According to DFT (LDA), Pd₅Ag₃ [Imm2] has an average DOS within approximately ±0.2 eV of the Fermi level of 0.887 states/eV per atom.
At the PET-OMat-S (machine-learned potential) level, Be8ZrTa3 [Fmmm] (remark: without LO-TO splitting) shows a highest Γ-point phonon frequency of 702 1/cm.
At the DFT-HSE06 level, TlInF6 [R-3] (on the lattice of TlGaF6) (remark: doubtful) shows a directionally averaged hole effective mass (harmonic mean) of 1.835 m₀.
At the AM05 level, InAu₂Ce [Fm3̄m] shows an average DOS within approximately ±0.2 eV of the Fermi level of 1.586 states/eV per atom, a spin polarisation in the vicinity of the Fermi level of 50.49 % and a largest on-site spin moment of 0.490 Bohr magnetons.
At the DFT-r2SCAN level, Hg₂Cd₅Te₇ [R3m] shows a formation enthalpy of -0.46 eV atom⁻¹.
At the DFT-HSE06 level, PbSi₄ [Imm2] (remark: doubtful: it includes the strain energy of another functional's geometry) shows a formation enthalpy of 0.24 eV atom⁻¹.
According to r2SCAN+SOC, Sn₂ZnNiU₂ [P6̄m2] has a net magnetic moment μ of 0.94 μ_B/atom.
According to SOGGA, Cd2Sn2PSb3 [C2] (+2.4% biaxial strain in the (001) plane) has a cell volume per atom of 32.0 A^3/atom.
According to DFT-HSE06, MgBaAsH [P4/nmm] has an a of 4.403 Å, a c of 9.511 Å, a D_calc of 4.280 g/cm3 and a mean nearest-neighbour (NN) spacing of 2.672 Å.
According to DFT-HSE06, Al₃RhCd₂ [R3̄m] (at 10 GPa) has a calculated band-gap energy of 0.00 eV.
According to r2SCAN+rVV10, GeSbTe₃ [P2₁/m] (+1.5% shear strain between [010] and [100]) has a strain energy of 0.471 meV per atom and a shear component of the stress tensor of 0.237 GPa.
At the rVV10 level, C₇H₃ClN₂O₂ [P1̄] (at 3 GPa) shows a cell volume per atom of 10.5 A^3/atom. In experiments on C7H3ClN2O2 (P-1) at ambient pressure, the volume is 12.91 Å³/atom (294 K, diffraction).
According to DFT-PBEsol, Pb₃Sn₃STe₅ [Cm] (-2.4% biaxial strain in the (001) plane, other dimensions held) has a mean in-plane stress σ_∥ (positive = tensile) of -3.381 GPa.
At the HSEsol level, AlLuZnSe₄ [I4̄] shows a calculated smallest valence-to-conduction band gap at the same k-point of 3.544 eV and a median optical transition energy of 6.308 eV.
According to mBEEF, IrNTe [P2₁/c] has a cell volume per atom of 15.2 A^3/atom.
According to LAK, W2SSe3 [C2/m] (remark: doubtful: it includes the strain energy of another functional's geometry) has a ΔE relative to the Imm2 configuration of -0.280 meV per atom.
At the DD-r2SCANH level, hexagonal La₂O₃ [P3̄m1] (+3% shear strain between [1-100] and [0001]) shows a calculated band-gap energy of 6.02 eV. In experiments on unstrained La2O3 (P-3m1), the band gap is 6.0 eV (approximate).
At the HISS level, Mo₂WTe₆ [C2/m] (+2.4% biaxial strain in the (001) plane) (remark: doubtful: the average over energy may be far from the value at the Fermi level itself, and can even change the other way) shows an average DOS within approximately ±0.2 eV of the Fermi level of 0.395 states/eV per atom.
According to DFT-HSE06, WCoY₂O₆ [R3̄] (remark: doubtful: it includes the strain energy of another functional's geometry) has a formation enthalpy of -2.54 eV atom⁻¹.
At the PBEsol+D3(BJ) level, chalcopyrite MgSiP₂ (+1% uniaxial strain along [100]) shows a cell volume per atom of 20.2 A^3/atom. In experiments on unstrained MgSiP2 (I-42d), the volume is 20.65 Å³/atom (diffraction).
According to DFT-HSE06, TiZnMgO₄ [Cm] has an energy at which optical absorption first reaches 10 per micrometre of 4.803 eV, an optical reflectivity at a wavelength of 589 nm of 11.59 %, a refractive index at 589 nm of 2.032, an imaginary refractive index (589 nm) of 0.000, a refractive index at 193 nm of 1.837 and an imaginary refractive index (193 nm) of 0.806.
At the DFT-PBEsol level, Sr2RuAgZn6 [C2/m] shows a formation enthalpy of -0.07 eV atom⁻¹.
At the DFT-r2SCAN level, ordered CdS₀.₂Se₀.₂Te₀.₆ [R3m] shows a calculated smallest valence-to-conduction band gap at the same k-point of 0.583 eV.
At the GAM level, NiN4H6O4 [C2/m] (at 4 GPa) (remark: doubtful) shows a directionally averaged hole effective mass (harmonic mean) of 7.718 m₀.